DFT results

Within r2SCAN+D3(BJ), BPS₄ (space group I222, orthorhombic) (+1.2% biaxial strain in the (001) plane) is found to have a calculated band gap of 2.34 eV. As measured, unstrained BPS4 (alloy, Ibam) has a band gap of 3.3 eV (UV-vis-NIR spectroscopy).
Ba₂ScTaO₆ (space group P4/mmm, tetragonal) was studied in GGA-PBEsol, where its formation energy equals -3.27 eV per atom.
Within r2SCAN meta-GGA, LiCl (space group P63mc) (at 1 GPa) is found to have a calculated band gap of 6.76 eV. Experiment gives LiCl (NaCl structure, Fm-3m) at ambient pressure a band gap of 9.4 eV.
In₈TeSeS₆ (space group Cm, monoclinic) was studied in GGA-PBE (remark: doubtful: the result may have an error that comes from the set-up or the analysis), where its electron effective mass equals 0.41 electron masses.
Within r2SCAN meta-GGA, YZnTlC₂ (space group P-4m2, tetragonal) (remark: doubtful: it includes the strain energy of another functional's geometry) is found to have a formation energy of 0.79 eV per atom.
Ge7Si (space group P3m1) (-0.5% biaxial strain in the (0001) plane) was studied in PBE0, where its calculated smallest direct gap equals 1.204 eV.
Within PBE+U, Mg₃Eu₂Sb₄ (space group Cmce, orthorhombic) is found to have a formation energy of -0.69 eV per atom.
Within PBE+D3(BJ), CdMgSSe (space group P3m1, trigonal) is found to have an electron effective mass of 0.16 electron masses.
Within MS2, a nanosheet of GeSb₂Te₄ (+0.75% biaxial strain in its plane) (remark: doubtful) is found to have an electron affinity of 4.82 eV.
VSTe (space group P-3m1, trigonal) (on the lattice of MoSTe) was studied in DFT-LDA, where its magnetic moment equals 0.08 μB per atom.
Within GGA-PBEsol, Zn4Te3S (space group P-43m) (-0.8% biaxial strain in the (001) plane) is found to have a hole mass (harmonic mean over directions) of 0.204 m_e, an energy relative to the unstrained cell of 0.989 meV/atom and a mean in-plane stress, positive in tension of -0.592 GPa.
Within GGA-PBEsol, InGaAsSb (space group Pm, monoclinic) is found to have a lattice constant a of 7.473 Å, a lattice constant b of 4.316 Å, a lattice constant c of 10.57 Å, a density of 5.570 g/cm³, a mean distance to the nearest neighbour of 2.558 Å and a β of the conventional cell of 90.01 °.
Within rSCAN, BaSrZrTiO6 (space group Pmm2) (+4.5% biaxial strain in the (001) plane) (remark: doubtful: the result may have an error that comes from the set-up or the analysis) is found to have an electron effective mass of 1.61 electron masses.
Within GGA-PBEsol, pyrochlore Y₂Mn₂O₇ (+2% biaxial strain in the (110) plane, other dimensions held) is found to have a mean distance to the nearest neighbour of 1.987 Å, a shortest distance from Mn to its first shell of neighbours of 1.911 Å and a longest distance from Mn to its first shell of neighbours of 1.941 Å.
Within GGA-PBEsol, ordered AlP₀.₄As₀.₆ (space group R3m, rhombohedral) (remark: without LO-TO splitting) is found to have a highest zone-center phonon of 448 cm⁻¹.
Within GGA-PBE, Pb₂ZrTiO₆ (space group P4mm, tetragonal) (-3% uniaxial strain along [001]) is found to have a calculated smallest direct gap of 2.890 eV.
Within DFT-LDA, a nanosheet of Si₃H (-2% biaxial strain in its plane) is found to have a height between the outermost atoms of 10.12 Å, a shortest distance from H to its first shell of neighbours of 1.506 Å and a longest distance from H to its first shell of neighbours of 1.506 Å.
ordered SnS₀.₅Se₀.₅ (space group R-3m, rhombohedral) was studied in GGA-PBE, where its shear modulus (Hill average) equals 29.63 GPa, its Young's modulus (Hill average) equals 74.44 GPa, its elastic constant C11 equals 88.39 GPa, its elastic constant C12 equals 26.62 GPa, its elastic constant C13 equals 38.13 GPa and its elastic constant C33 equals 75.67 GPa.
Within r2SCAN meta-GGA, rock-salt HfN (-3% biaxial strain in the (001) plane) is found to have a density of states within about 0.2 eV of the Fermi level of 0.278 states/eV per atom, a mean Fermi velocity of 11.42 10⁵ m/s and a mean in-plane stress, positive in tension of -25.81 GPa.
Within r2SCAN meta-GGA, RuAs4 (space group P21/c) is found to have a mean distance from the As site to its 4 nearest neighbours of 2.471 Å.
GaAlSbBi (space group P3m1, trigonal) (+1.5% biaxial strain in the (0001) plane, other dimensions held) was studied in GGA-PBE, where its energy relative to the unstrained cell equals 4.279 meV/atom and its mean in-plane stress, positive in tension equals 1.451 GPa.
Ta₂MoVC₄ (space group C2/m, monoclinic) (+2% biaxial strain in the (001) plane, other dimensions held) was studied in RPBE, where its density of states within about 0.2 eV of the Fermi level equals 0.419 states/eV per atom.
LiSbO₂ (space group R-3m, rhombohedral) was studied in PBE0@PBE, where its calculated band gap equals 2.09 eV.
ordered W₀.₅Mo₀.₅O₃ (space group P4cc, tetragonal) (at 7.5 GPa) was studied in HSE06@PBE, where its calculated band gap equals 2.59 eV.